Calculated properties

Task: estimate the r2SCAN result for SrHfO3 (strontium hafnium oxide) (R-3) ((0001) biaxial strain, ε∥ = +2%, ε⊥ = 0) (remark: without LO-TO splitting).
Answer: highest-frequency Γ mode without LO–TO splitting 634 cm^-1

Q: What does GFN1-xTB (tight binding) give for tetradymite-type Bi2SeTe2 (R-3m) (under uniaxial strain of +1.5% in the [1-100] direction) (remark: without LO-TO splitting)?
A: The highest-frequency Γ mode without LO–TO splitting is 177 cm^-1.
Measurements on unstrained Bi2SeTe2 (R-3m) find a highest zone-centre phonon of 154.7 cm⁻¹ (4 K, Raman scattering).

Task: estimate the r2SCAN+D3(BJ)-ATM result for Fr2K2OCl2 (I4/mmm) (remark: without LO-TO splitting).
Answer: highest-frequency Γ mode without LO–TO splitting 277 cm^-1

Q: What does rVV10 give for GeSe6SiZn2 (R3) (uniaxial [0001] strain of +1.5%, laterally clamped) (remark: without LO-TO splitting)?
A: The highest-frequency Γ mode without LO–TO splitting is 318 cm^-1.